Calculated properties

* AuCd-type IrMo: LDA average volume per atom 14 Å³/atom [experiment: volume 14.64 Å³/atom (diffraction)]